1. CuAlF6 (space group R-3): DFT-HSE06 net magnetic moment μ 0.25 μ_B/atom
2. Fe₉Al₃O₂ (space group P-3m1): PET-OMat-S (machine-learned potential) minimum optical phonon frequency ω_min at the Γ point (imaginary modes negative) 56.43 cm-1
3. MgMnO₃ (space group Cmcm), at the lattice parameters of MgVO₃: DFT-HSE06 net magnetic moment μ 0.60 μ_B/atom
4. HfGeN₂O (space group Cc), (001) in-plane biaxial strain of -1.5%: DFT-HSE06 electron band mass 0.57 m_0
5. LaHfNO₂ (space group Pmma), P = 2.5 GPa: DFT-PBEsol theoretical bandgap energy 1.27 eV; vs experimental value: LaHfNO2 (Pnma) at ambient pressure: band gap = 3.35 eV
6. K2NiF4-type Ba₂ZrO₄, +2% uniaxial strain parallel to [001]: DFT-HSE06 cell volume per atom 17.0 Å³/atom; vs experimental value: unstrained Ba2ZrO4 (I4/mmm): volume = 17.16 Å³/atom (diffraction)
7. Ti₅SSe₉ (space group P3m1): rVV10 minimum optical phonon frequency ω_min at the Γ point (imaginary modes negative) 16.72 cm-1
8. ZrSnTe₄ (space group Cmc2₁): rev-vdW-DF2 (remark: doubtful: the gap is so narrow that the bands may be crossed or inverted) theoretical minimum direct band gap 0.126 eV
9. Ti2Pt6B (space group Fm-3m), on the lattice of Ti2Co6B: TM theoretical bandgap energy 0.00 eV
10. anti-CdI2-type Ti₂O: DFT-r2SCAN density of states within about 0.2 eV of the Fermi energy 0.323 states/eV per atom, average Fermi velocity 4.237 10⁵ m/s
11. OsFeNi₄ (space group Pmmm): MACE-MPA-0 (machine-learned potential) cell volume per atom 11.7 Å³/atom
12. CsScH2P2O8 (space group P21/c), +4.5% uniaxial strain along [100]: DFT-HSE06 electron band mass 1.24 m_0
13. Cd₆SSe₂Te₃ (space group Pmm2): DFT-PBEsol cell parameter a 4.426 angstrom, b 13.28 angstrom, lattice parameter c 6.209 angstrom, calculated density 5.676 g/cm³, nearest-neighbor distance averaged over all atoms 2.655 angstrom
14. Ti₃V₃Ir₂ (space group R32): DFT-HSE06 ΔEf -0.61 eV per atom
15. NiAu₈ (space group I4/mmm): DFT-PBEsol cell volume per atom 16.3 Å³/atom
16. InAlS₃ (space group R3c), (0001) in-plane biaxial strain of +2%, no out-of-plane cell relaxation: DFT-PBEsol theoretical bandgap energy 1.28 eV
17. ScPb₂TaO₆ (space group I4/m): RPA@r2SCAN (remark: doubtful: it includes the strain energy of another functional's geometry) ΔEf -2.59 eV per atom
18. C₄H₁₂Br₆O₄Ta₂ (space group P-1): HSE06+D3 theoretical bandgap energy 3.60 eV
19. In₃Al₂P₅ (space group P4/mmm): GFN1-xTB (tight binding) (remark: without LO-TO splitting) highest phonon wavenumber at q = 0 (without LO–TO splitting) 471 cm-1
20. La₄CuO₇ (space group C2/m): MGGAC density of states within about 0.4 eV of the Fermi energy 0.063 states/eV per atom
21. Cu₉In₂Ge (space group P4/mmm): DFT-r2SCAN theoretical bandgap energy 0.00 eV
22. Sr₂Pd₄As₃ (space group I-4m2), P = 4 GPa: r2SCAN+rVV10 theoretical bandgap energy 0.00 eV
23. Co₃Sn₂Sb (space group P4/mmm): DFT-r2SCAN calculated density 9.299 g/cm³, nearest-neighbor distance averaged over all atoms 2.743 angstrom, cell parameter a 3.175 angstrom, lattice parameter c 9.492 angstrom, mean distance between the cobalt site and the 12 closest atoms 2.887 angstrom
24. Mg₃MnO₄ (space group Pmmm), (010) in-plane biaxial strain of +0.8%: DFT-r2SCAN theoretical bandgap energy 2.40 eV